InPd₂La in P6₃/mmc, hexagonal, at 8 GPa; PET-OMat-S (machine-learned potential); average volume per atom 20.7 Å3/atom [measured: InPd2La (P63/mmc) at ambient pressure: volume = 21.84 Å³/atom (293 K, diffraction)]